First-principles data

When GaCd5Be2Se8 (I222) (long dopant–dopant distance) is calculated with r2SCAN+D3(BJ), the theoretical widest band gap in the vicinity of the Fermi level is 1.057 eV and the theoretical HOMO-LUMO gap is 0.342 eV.

We ran HSE06 on Na_{Ca} in Sn2CaSrO6 (Pmn2_1) (1 in every 4 substituted) (remark: doubtful: the moment doesn't fit the electron count, so bands are partly filled on this k-mesh) and found that its theoretical widest band gap in the vicinity of the Fermi level is 3.662 eV, its theoretical HOMO-LUMO gap is 0.000 eV, its net spin magnetisation per cell is 0.500 μ_B and its largest single-site spin moment (m_max) is 0.045 μ_B.

We ran LDA on V_{Br}^× in TlBr (Cmcm) (24 atoms per supercell) and found that its theoretical widest band gap in the vicinity of the Fermi level is 1.496 eV and its theoretical HOMO-LUMO gap is 0.000 eV. In the lab, undoped TlBr (Pm-3m) shows a band gap of 2.8 eV.

When CaSrBa2Se4 (P2/m) is calculated with HSE06, the theoretical widest band gap in the vicinity of the Fermi level is 2.796 eV and the theoretical HOMO-LUMO gap is 2.796 eV.

We ran DD-r2SCANH on Pb substituting for Sn in Mg3SnSe4 (I-42m) (1 in 5) and found that its theoretical widest band gap in the vicinity of the Fermi level is 2.218 eV and its theoretical HOMO-LUMO gap is 2.218 eV.

When Pb_{Al} in Al2Ca3P4 (C2/c) (1 in every 8 substituted) is calculated with HSE06, the theoretical widest band gap in the vicinity of the Fermi level is 0.759 eV, the theoretical HOMO-LUMO gap is 0.494 eV, the net spin magnetisation per cell is 1 μ_B and the largest single-site spin moment (m_max) is 0.120 μ_B.

When Sn_{In} (next to 4 As) in In5As3S3 (Pm) (1 in every 15 substituted) is calculated with HSE06, the theoretical widest band gap in the vicinity of the Fermi level is 0.869 eV and the theoretical HOMO-LUMO gap is 0.000 eV.

We ran mBJ on N_{Se} in PbSe2 (I4/mcm) (1 in every 16 substituted) and found that its theoretical widest band gap in the vicinity of the Fermi level is 0.319 eV and its theoretical HOMO-LUMO gap is 0.000 eV.

When cubic MnK2F6 is calculated with RS-DDH, the theoretical widest band gap in the vicinity of the Fermi level is 8.369 eV, the theoretical HOMO-LUMO gap is 8.369 eV and the largest single-site spin moment (m_max) is 2.704 μ_B.

We ran HSE06+D3(BJ) on V_{Ga}^× (site 1 of 2) in GaIn2Se2S (P3m1) (36 atoms per supercell) and found that its theoretical widest band gap in the vicinity of the Fermi level is 0.521 eV and its theoretical HOMO-LUMO gap is 0.000 eV.

When Zn substituting for Cd (site 1 of 2) in CdTiO3 (Pmc21) (1 in 8) is calculated with DD-RSH-CAM, the theoretical widest band gap in the vicinity of the Fermi level is 4.893 eV and the theoretical HOMO-LUMO gap is 4.893 eV. In experiments on undoped CdTiO3 (Pnma), the band gap is 2.8 eV (powder, diffuse reflectance).

We ran HSE06 on Se_{Sb} in Pb2K2AsSb (P3m1) (1 in every 4 substituted) and found that its theoretical widest band gap in the vicinity of the Fermi level is 0.610 eV and its theoretical HOMO-LUMO gap is 0.000 eV.

When Zn3HgSe3Te (P3m1) is calculated with HSE06, the theoretical widest band gap in the vicinity of the Fermi level is 0.228 eV and the theoretical HOMO-LUMO gap is 0.228 eV.

When AgKCO3 (Ibca) is calculated with AM05, the theoretical widest band gap in the vicinity of the Fermi level is 2.361 eV and the theoretical HOMO-LUMO gap is 2.361 eV.

We ran PBEsol on Be substituting for Mg in MgCd3S4 (P-4m2) (1 in 4) and found that its theoretical widest band gap in the vicinity of the Fermi level is 1.446 eV and its theoretical HOMO-LUMO gap is 1.446 eV.

When Te_{V} in V2CaO6 (C2/m) (16.7% Te doping) is calculated with PBEsol, the theoretical widest band gap in the vicinity of the Fermi level is 1.891 eV and the theoretical HOMO-LUMO gap is 0.209 eV.